- CaRu2HfO6 (space group R32): DFT (PBEsol) mean density of states in a window of roughly ±0.2 eV centred on E_F 0.665 states/eV per atom, spin polarisation near the Fermi level -25.13 %, largest local spin magnetic moment μ_spin 0.532 μ_B
- ZrTaNbN3 (space group Imm2), biaxially strained by +2.4% in the (001) plane: DFT-LDA volume 11.0 Å3/atom
- Y2In5N7 (space group R-3m): WC electron effective mass 0.12 mₑ
- V2OTeI2 (space group P4mm), pressure: 4 GPa: r2SCAN+rVV10 volumetric change -8.121 %
- IrCu3Al8 (space group C222), biaxially strained by +3% in the (001) plane: DFT (PBE) volume 15.7 Å3/atom
- ZrRuPtSi2 (space group I-4m2), keeping the ZrRuNiSi2 lattice: DFT (PBE) calculated electronic band gap 0.00 eV
- TaNbAsP (space group Imm2), -3% uniaxial strain along [100]: DFT (PBEsol) longest P–X distance (X = first-shell neighbor) 2.533 Å, strain averaged over the two transverse directions 0.990 %
- Ga3PAs2 (space group Cm): PBE0@PBE calculated electronic band gap 2.05 eV
- AuZr2 (space group I4/mmm): SevenNet-0 (machine-learned potential) frequency of the lowest Γ-point optical mode (negative values denote imaginary frequencies) 78.94 cm^-1
- Ta2Nb2CN3 (space group P-6m2), biaxially strained by +0.8% in the (0001) plane: AM05 calculated electronic band gap 0.00 eV
- In2GaAlSb4 (space group P-4m2): MACE-MPA-0 (machine-learned potential) bulk modulus K 45 GPa
- Sr2ZrGeO6 (space group Amm2): r2SCAN+rVV10 formation energy from the elements -3.06 eV per atom
- Ba2ZrTiO6 (space group P4/mmm): DFT (PBE) volume 14.1 Å3/atom
- Na3NbSe4 (space group I-43m): DFT (PBE) volume 26.5 Å3/atom
- BaBiNiO4 (space group Pnma): DFT (r2SCAN) largest local spin magnetic moment μ_spin 1.860 μ_B
- Zr4WC5 (space group R-3m), biaxially strained by +2% in the (0001) plane: vdW-DF-C09 volume 12.6 Å3/atom
- Sr3Hf2ZrO9 (space group P4/mmm), +3% biaxial (001) strain at constant perpendicular cell length: SevenNet-l3i5 (machine-learned potential) energy relative to the unstrained structure 30.09 meV per atom, direction-averaged in-plane stress σ_ip (positive for tension) 10.36 GPa
- Li5VO4F (space group Cm): PBE+U magnetic moment per atom 0.00 μ_B/atom
- AlBP2 (space group P-6m2), pressure: 1.5 GPa: DFT (r2SCAN) mean density of states in a window of roughly ±0.4 eV centred on E_F 0.276 states/eV per atom
- GeMo2SnTe6 (space group R3), biaxially strained by -1% in the (0001) plane: DFT-LDA magnetic moment per atom 0.00 μ_B/atom
- Li4Cr3NiO8 (space group R-3m): DFT-LDA (remark: not the ground state) volume 8.2 Å3/atom
- Rb3Cr5O9 (space group P31m): PBE+U largest local spin magnetic moment μ_spin 3.110 μ_B
- Pb3In2O6 (space group I4/mmm): DFT (r2SCAN) unit-cell edge length a 4.123 Å, unit-cell parameter c 20.74 Å, ρ 8.923 g/cm³, average distance from each atom to its closest neighbor 2.188 Å
- wurtzite ZnS (space group P63mc), -1% biaxial strain in the (0001) plane: PBEsol+D3(BJ) volume 18.4 Å3/atom [expt.: unstrained ZnS (P63mc): volume = 19.81 Å³/atom (diffraction)]